First-principles data

PBE run on ordered Ga₀.₅Al₀.₅Sb in P-4m2, -1% biaxial strain in the (001) plane (remark: without LO-TO splitting) finished: highest zone-center phonon = 321 cm-1
PBEsol run on Te2 Ti1 in Fd-3m, on the lattice of SnTe2 (remark: without LO-TO splitting) finished: highest zone-center phonon = 226 cm-1
SevenNet-0 (machine-learned potential) run on Ge1 O4 Zr1 in P4/nbm (remark: without LO-TO splitting) finished: highest zone-center phonon = 759 cm-1 [experimental value: Ge1 O4 Zr1 (I41/a): highest zone-centre phonon = 802 cm⁻¹ (powder, Raman spectroscopy)]
PET-OMat-S (machine-learned potential) run on ordered Si₃.₅Ge₀.₅C₃ in Imm2 (remark: without LO-TO splitting) finished: highest zone-center phonon = 852 cm-1
PBE+D3(BJ) run on 1T-HfSe₂ in P-3m1 (remark: without LO-TO splitting) finished: highest zone-center phonon = 220 cm-1
SevenNet-l3i5 (machine-learned potential) run on C2 N3 Ta2 W3 in Pm (remark: without LO-TO splitting) finished: highest zone-center phonon = 645 cm-1
PBEsol run on MgAg2 in Cmcm, at 8 GPa (remark: without LO-TO splitting) finished: highest zone-center phonon = 301 cm-1
rVV10 run on Cs2SnI6 in Fm-3m (remark: without LO-TO splitting) finished: highest zone-center phonon = 145 cm-1